{"formula": "cubic Co1 Cu1 Nb6", "sg": "Pm-3, cubic", "case": "+0.8% uniaxial strain along [001]", "xc": "SevenNet-l3i5 (machine-learned potential)", "strain energy [meV/atom]": 0.559, "uniaxial stress (tension positive) [GPa]": 1.325}
{"formula": "orthorhombic Ag2 Au1 Sn1", "sg": "Pmm2, orthorhombic", "xc": "GGA-PBEsol", "formation energy per atom [eV/atom]": 0.0}
{"formula": "SrMgF4", "sg": "P4/mmm", "xc": "WC", "mean atomic volume [Å³/atom]": 13, "lab value": "SrMgF4 (P21): volume 13.20 Å³/atom (150 K, diffraction)"}
{"formula": "SnGeO2", "sg": "P4/nmm", "xc": "rev-vdW-DF2", "mean atomic volume [Å³/atom]": 16}
{"formula": "orthorhombic As1 B1 C2", "sg": "Pmm2, orthorhombic", "xc": "GGA-PBEsol", "mean atomic volume [Å³/atom]": 9}
{"formula": "EuGe2-type CaSi2", "xc": "PET-OMat-S (machine-learned potential)", "lowest optical-branch frequency at the BZ center (negative for an imaginary mode) [cm⁻¹]": 183.1}
{"formula": "In2YAl3N6", "sg": "Cm", "case": "+0.5% biaxial strain in the (001) plane", "xc": "PET-OMat-S (machine-learned potential)", "mean atomic volume [Å³/atom]": 14}
{"formula": "monoclinic Fe1 S2 Se2 Zr2", "sg": "Cm, monoclinic", "case": "+1% biaxial strain in the (001) plane", "xc": "DFT-LDA", "magnetization M [Bohr magnetons per atom]": 0.3}
{"formula": "tetragonal Al1 C1 N1 Zr1", "sg": "P4/mmm, tetragonal", "case": "+1.5% biaxial strain in the (001) plane", "xc": "GGA-PBEsol", "lattice parameter a [Å]": 3.171, "unit cell dimension c [Å]": 4.481, "density ρ [g cm⁻³]": 5.316, "average distance from each atom to its closest neighbor [Å]": 2.240, "minimum distance from Al to its nearest neighbors [Å]": 2.240, "maximum first-shell bond length around aluminum [Å]": 2.242}
{"formula": "anatase TiO2", "sg": "I41/amd, tetragonal", "case": "started as C2/c", "xc": "revPBE", "energy difference ΔE relative to the anatase polymorph [meV/atom]": 0.000}
{"formula": "GaNbC2", "sg": "P63mc", "xc": "GGA-PBEsol", "lowest optical-branch frequency at the BZ center (negative for an imaginary mode) [cm⁻¹]": 82.14}
{"formula": "tetragonal Li6 S8 Sn1 W1", "sg": "P-42m, tetragonal", "xc": "PET-MAD-S 1.6 (machine-learned potential)", "compression modulus [GPa]": 10}